First-principles data

Q: What does r2SCAN give for a (01-13)-oriented Ac4O5Te surface (P-3m1, #164)?
A: The surface energy is 0.70 J/m².

Q: What does r2SCAN give for LaSc3Ge2 (P4/nmm, #129)?
A: The volume is 23.4 Å³ per atom.

Task: estimate the r2SCAN result for Si7C7H9 (Cm).
Answer: density 1.94 g/cm³, energy above competing phases 49 meV/atom and cohesive energy 4.85 eV/atom

Task: estimate the r²SCAN+rVV10 result for BaSb2Te4 (Pnma, #62).
Answer: formation energy -0.69 eV per atom

Task: estimate the r2SCAN result for a neutral Y vacancy in NaY7Ag2Si6As4 (R3m).
Answer: change of the net moment by a vacancy 0.00 μB

Task: estimate the HSE06 result for HgZnBeTe3 (Pmn2_1, #31).
Answer: calculated band gap 1.58 eV

Task: estimate the RPBE result for the (011) surface of Ni4Si3B (Pm) (slab: large).
Answer: adsorption energy of Cl by RPBE -1.28 eV, adsorption energy of OH by RPBE -1.14 eV and adsorption energy of Cl less that of OH by RPBE -0.14 eV

Task: estimate the r2SCAN result for the (100) surface of BAs (P42/mnm).
Answer: ionization energy 4.91 eV

Q: What does r²SCAN+U give for Zn5Ni24MnO30 (C2/m, #12)?
A: The bulk modulus is 207 GPa.

Task: estimate the r²SCAN+D4 result for Ta2Te3 (C2/m, #12).
Answer: barrier to sliding 1.83 meV/Å² and barrier to sliding, at the harder gap if there are two 1.83 meV/Å²

Task: estimate the HSE06 result for InBO3 (P-31c).
Answer: calculated band gap 4.56 eV
Experimentally, InBO3 (calcite type, R-3c) has a band gap of 5.3 eV (powder).

Q: What does r²SCAN+U+rVV10 give for VF4 (Pmna)?
A: The barrier to sliding is 3.06 meV/Å².

Task: estimate the r2SCAN result for FeWN2 (P6_3mc, #186).
Answer: volume 9.8 Å³ per atom

Q: What does r²SCAN+rVV10 give for ScNbBi2 (Pmma, #51)?
A: The largest atomic moment is 1.17 μB, the magnetisation is 0.00 T, the size of the spin polarisation at Fermi level is 0.00 % and the lead of parallel spins over the best other order is -20.1 meV per magnetic atom.

Task: estimate the r2SCAN result for Sr2PdO3 (Immm, #71).
Answer: density 6.05 g/cm³, energy above competing phases -39 meV/atom and cohesive energy 4.98 eV/atom
Experiment gives it a density of 6.06 g/cm³ (X-ray density, X-ray powder diffraction).

Q: What does r²SCAN+rVV10 give for ZrGe8Si3Se24 (P1, #1)?
A: The energy above competing phases is 40 meV/atom.

Task: estimate the r2SCAN result for HfCoAs (F-43m, #216).
Answer: calculated band gap 1.47 eV

Task: estimate the HSE06 result for defect chalcopyrite HgAl2S4.
Answer: calculated least direct gap 3.27 eV

Q: What does r2SCAN give for CuMoN2 (P-6m2)?
A: The density is 6.94 g/cm³, the energy above competing phases is 158 meV/atom, the cohesive energy is 4.95 eV/atom and the states at Fermi level is 0.62 per eV per atom.

Task: estimate the r2SCAN result for Ba2HfTiO6 (Fm-3m, #225).
Answer: shear modulus 112 GPa and Young's modulus 277 GPa

Task: estimate the r2SCAN result for the (001) surface of La8Pd9Se12 (I-42d).
Answer: ionization energy 4.56 eV

Q: What does r²SCAN+rVV10 give for a (001)-oriented Rb3Zr8W44Bi8 surface (P4/mmm, #123)?
A: The surface energy is 0.06 J/m².

Q: What does r²SCAN+rVV10 give for CsLa2SbS2 (P-3m1, #164)?
A: The volume is 33.4 Å³ per atom.

Q: What does r2SCAN give for MnCrN2 (P4/mmm, #123)?
A: The bulk modulus is 248 GPa.

Q: What does HSE06 give for tetradymite-type Bi2Te2Se (R-3m)?
A: The calculated least direct gap is 0.56 eV and the calculated band gap with spin-orbit coupling is 0.30 eV.
Experiment gives it a band gap of 0.3 eV (kawazulite, rhombohedral tetradymite-type, single crystal, 295 K, infrared reflectance with Kramers-Kronig analysis) and a band gap of 0.28 eV (kawazulite, rhombohedral tetradymite-type, 295 K, infrared transmission).

Task: estimate the r2SCAN result for the (01-11) surface of Bi6Sc5IrTe6O36 (P321) (remark: may be polar).
Answer: surface energy 1.02 J/m²

Task: estimate the r²SCAN+rVV10 result for CaY2O2 (I4/mmm).
Answer: shear modulus 25 GPa and Young's modulus 64 GPa

Q: What does r²SCAN+rVV10 give for the (001) surface of RbReO4 (Pnma)?
A: The surface energy is 0.24 J/m².

Task: estimate the MS2 result for CaAu4ZnIn (I-4m2, #119).
Answer: magnetic moment 0.00 μB per atom

Task: estimate the r2SCAN result for LiMgCdGaO4 (Pc).
Answer: formation energy -2.11 eV per atom

Task: estimate the r2SCAN result for ZrGa2 (Cmmm, #65).
Answer: bulk modulus 109 GPa

Task: estimate the r²SCAN+U+rVV10 result for the (001) surface of Cu9O8(O2) (P-1).
Answer: ionization energy 6.68 eV